Computed values

* barium nickel tantalate (space group P3̄m1): B3LYP lattice parameter along the a axis 5.817 Å, unit-cell parameter c 7.157 Å; vs measured: a = 5.755, c = 7.075 Å (diffraction)
* NaVSi₂O₆ pyroxene: B3LYP lattice parameter along the a axis 9.744 Å, unit cell dimension b 8.790 Å, unit-cell parameter c 5.359 Å, crystallographic angle β 107.31 °; vs measured: a = 9.634, b = 8.741, c = 5.296 Å (on the paper's own axes)
* phase II caesium nitrate: MS2 lattice parameter along the a axis 10.958 Å, unit-cell parameter c 7.757 Å; vs measured: a = 10.95, c = 7.8 Å (diffraction)
* Cs₂CdGe₃Se₈ (space group P2₁2₁2₁): r2SCAN0 lattice parameter along the a axis 7.775 Å, unit cell dimension b 13.251 Å, unit-cell parameter c 17.898 Å; vs measured: a = 7.705, b = 12.682, c = 17.821 Å (293 K, diffraction, on the paper's own axes)
* Cs₂Cd₃Te₄ (space group Ibam): SCAN lattice parameter along the a axis 6.747 Å, unit cell dimension b 13.235 Å, unit-cell parameter c 15.649 Å; vs measured: a = 6.667, b = 13.01, c = 15.39 Å (diffraction, on the paper's own axes)
* HoIr2 (space group Fd-3m): rVV10 lattice parameter along the a axis 7.631 Å; vs measured: a = 7.503 Å (diffraction)
* ZrIr (space group Pm-3m): SCAN lattice parameter along the a axis 3.280 Å; vs measured: a = 3.318 Å (B2)
* silicon hexaboride (space group Pm3̄m): r²SCAN lattice parameter along the a axis 4.128 Å; vs measured: a = 4.13 Å (diffraction)
* triiron phosphide (space group I4̄): HSE06+D3 lattice parameter along the a axis 9.109 Å, unit-cell parameter c 4.449 Å; vs measured: a = 9.107, c = 4.46 Å (tetragonal)
* Pt (space group Fm-3m): BLYP lattice parameter along the a axis 4.052 Å; vs measured: a = 3.92 Å (fcc)
* α-quartz GeO2 (space group P3121): revPBE lattice parameter along the a axis 5.173 Å, unit-cell parameter c 5.823 Å; vs measured: a = 4.99, c = 5.65 Å (α, quartz type (C8))
* NaCl-type lutetium(III) nitride: vdW-DF-cx lattice parameter along the a axis 4.715 Å; vs measured: a = 4.76 Å
* beta-brass (CuZn): r2SCAN+D3 lattice parameter along the a axis 2.896 Å; vs measured: a = 2.94 Å (β', B2, phase below 450 °C)
* ErPt₂ Laves phase: vdW-DF3-opt2 lattice parameter along the a axis 7.599 Å; vs measured: a = 7.575 Å (diffraction)
* DyFeO3 (space group Pnma): PBEsol lattice parameter along the a axis 5.605 Å, unit cell dimension b 7.500 Å, unit-cell parameter c 5.201 Å; vs measured: a = 5.596, b = 7.629, c = 5.301 Å (293 K, diffraction, on the paper's own axes)
* PtCu₃ (space group Pm3̄m): rev-vdW-DF2 lattice parameter along the a axis 3.706 Å; vs measured: a = 3.682 Å (ordered Cu3Au type)